Calculated properties

## Ga4Se3S [P1], Cm order with 39% unlike pairs
rVV10 results
volume: 24.8 Å³/atom

## dimagnesium tricarbide [Pnnm, #58]
HSE06 results
volume: 12.5 Å³/atom

## Au$_2$Ag$_3$Pd$_5$Mg$_2$ [Cm, #8]
r²SCAN results
volume: 16.1 Å³/atom

## Nb6NiAu [Pm-3]
SG4 results
volume: 16.6 Å³/atom

## ZnGeSb$_2$ [R3m, #160]
PBEsol results
volume: 28.1 Å³/atom

## GaTi$_3$N [Cmcm, #63]
PBEsol results
volume: 13.3 Å³/atom

## CoFeTaTi [F$\bar{4}$3m, #216], biaxial ε$_∥$ = -3%, (001) plane
PBEsol results
volume: 13.0 Å³/atom

## FeRuP$_4$ [P2/m, #10], biaxial ε$_∥$ = -1%, (001) plane
r2SCAN+rVV10 results
volume: 13.3 Å³/atom

## AgCoTa [Cmcm, #63], under uniaxial strain of -1.6% in the [010] direction
EAM (force field) results
remark: doubtful: it relaxed to a cell whose proportions differ from the given one's by over 8%
volume: 15.4 Å³/atom

## NiPtHf$_2$Si$_2$ [R3m, #160]
LAK results
volume: 17.6 Å³/atom

## GaAuSe$_2$ [R$\bar{3}$m, #166]
HSE06 results
volume: 23.9 Å³/atom

## CoTaSc$_2$ [Imm2, #44], biaxial ε$_∥$ = +1%, (010) plane
r2SCAN+rVV10 results
volume: 18.2 Å³/atom

## KTlInF7 [Imma], Imm2 order with 0% unlike pairs
r²SCAN results
volume: 15.8 Å³/atom

## C10H18 [P21/c], at 1.5 GPa
rVV10 results
volume: 6.6 Å³/atom
lab value: C10H18 (P21/c) at ambient pressure: volume = 7.68 Å³/atom (100 K, diffraction)

## hydrogen iodide [Fm$\bar{3}$m, #225], external pressure of 1.5 GPa
rev-vdW-DF2 results
volume: 17.7 Å³/atom
lab value: HI (C2/c) at ambient pressure: volume = 28.91 Å³/atom (diffraction)

## Zn$_2$Ba [C2/c, #15]
PET-MAD-S 1.6 (machine-learned potential) results
volume: 25.6 Å³/atom